LiBaSb (P6̄2m, hexagonal) | HSEsol | calculated electronic band gap 1.1 eV
orthorhombic NiSe₂ | r2SCAN | formation energy -0.3 eV per atom; vs observed: NiSe2 (Pa-3): formation enthalpy -109 kJ/mol (give or take 0.044, at 298 K)
SrB₂O₃F₂ (P31m, trigonal) | G0W0 with the Bethe-Salpeter equation (from r2SCAN) (remark: estimated for the indirect exciton, with the direct one at 10.07 eV) | calculated G0W0+BSE optical gap 9.95 eV
Fe₃NiSi₄ (R3, rhombohedral) | r2SCAN | density 6.50 g/cm3 | formation energy with respect to competing phases -10 meV atom⁻¹ | energy of cohesion 5.01 eV per atom | density of states at the Fermi level 0.18 per eV per atom
Cs4Fe3I5O24 (P2/m) | r2SCAN+U (remark: the magnetic order is undecided) | net magnetic moment μ 0.1 μB/atom
Cu₂HgS₂ (C2/m, monoclinic) | HSE06 | calculated direct gap E_g^dir 1.92 eV
CuCrF₆ (P3̄1c, trigonal) | r2SCAN+U | maximum local magnetic moment 2.18 μB | magnetic polarization J 0.14 T | E(lowest non-FM order) − E(FM) -154 meV per magnetic atom
KAgTe (P6₃/mmc, hexagonal) | G0W0 with spin-orbit coupling | calculated electronic band gap 1.5 eV